Computed values

When Lu3Pt in Pm-3m, #221 is calculated with PBE, the crystallographic density Dx is 12.80 g/cm^3, the energy relative to the most stable decomposition products is 310 meV/atom, the cohesive energy of the solid is 4.93 eV atom⁻¹ and the DOS at EF is 1.39 per eV per atom. We ran a learned potential, on a structure that the potential relaxed and DFT didn't on BeAl2C2 in Pnma and found that its volume after relaxation with a machine-learning interatomic potential instead of DFT is 9.98 Å³ per atom, its formation energy from a machine-learning potential on its own relaxed structure without DFT relaxation is -0.261 eV atom⁻¹ and its MLP-predicted formation energy with respect to competing phases for a structure relaxed by the MLP only, without DFT is 37 meV/atom. We ran HSE06+D3 on selenium oxydibromide in P-1, #2 and found that its magnetization M is 0.00 μB/atom. We ran HSE06 on AlSi2P5 in P21 and found that its computed minimum direct band gap is 1.27 eV. When LuCu5S4 in P2/c, #13 is calculated with r²SCAN, the volume per atom is 16.5 Å³ per atom. We ran DD-RSH-CAM with spin-orbit coupling on demicheleite-(I) (BiSI) in Pnma and found that its computed bandgap energy is 1.89 eV. As measured, it has a band gap of 1.56 eV (experimental value quoted from Springer Materials). We ran r2SCAN+rVV10 on ZrVF6 in Fm-3m, #225 and found that its maximum local magnetic moment is 2.20 μ_B, its volume magnetization μ0M is 0.00 T and its energy gain of the FM state over the most stable alternative spin configuration is -7 meV per magnetic atom. When Ba3ThSe7 in Imm2, #44 is calculated with r2SCAN+rVV10, the formation energy per atom is -1.92 eV atom⁻¹.